Computed values

Q: What does r2SCAN+SOC give for rhombohedral Cu3Rh2 [R-3m] (ε_biax = +1.5% in the (0001) plane)?
A: The volume per atom is 12.8 Å3/atom.

Task: estimate the r2SCAN result for trigonal Hg4STe3 [P3m1] (remark: without LO-TO splitting).
Answer: highest-frequency Γ mode without LO–TO splitting 237 cm-1

Task: estimate the OFR2 result for rhombohedral CsLaS2 [R-3m] (constrained to the CsErS2 lattice).
Answer: calculated E_g (direct) 2.237 eV

Q: What does r2SCAN50 give for rhombohedral LuMg2NbO6 [R3]?
A: The calculated E_g (direct) is 8.951 eV.

Task: estimate the PET-OMat-S (machine-learned potential) result for TaPdS2 [R-3m].
Answer: Hill shear modulus 35.66 GPa, Hill-averaged Young's modulus 95.47 GPa, single-crystal elastic constant C11 129.7 GPa, single-crystal elastic constant C12 44.40 GPa, single-crystal elastic constant C13 76.24 GPa and single-crystal elastic constant C33 340.8 GPa

Task: estimate the r2SCAN result for wurtzite MgTe [P63mc] (+0.75% biaxial strain in the (0001) plane).
Answer: calculated band gap 3.07 eV
In the lab, unstrained MgTe (β, wurtzite, P63mc) shows a band gap of 3.49 eV (direct).

Q: What does r2SCAN give for trigonal Ba2H3I [P-3m1]?
A: The volume per atom is 23.8 Å3/atom.

Q: What does r2SCANh give for rhombohedral Mg5S3SeTe [R3m]?
A: The volume per atom is 25.3 Å3/atom.

Task: estimate the PBEsol result for tetragonal Ag2MgSnTe4 [I-4] (under uniaxial strain of -2.4% in the [100] direction).
Answer: strain energy 1.253 meV per atom and longitudinal stress in uniaxial tension (+) or compression (−) -0.496 GPa

Q: What does r2SCAN give for orthorhombic gallium(III) arsenide (GaAs) [Cmc2_1]?
A: The volume per atom is 22.8 Å3/atom.
In the lab, GaAs (F-43m) shows a volume of 22.59 Å³/atom (diffraction).

Q: What does r2SCAN+D3(BJ) give for trigonal BaGe2LaSn2 [P-3m1]?
A: The mean density of states in a window of roughly ±0.2 eV centred on E_F is 0.455 states/eV per atom.

Q: What does PBEsol give for orthorhombic LaMg2Pd2 [Fmmm]?
A: The volume per atom is 21.0 Å3/atom.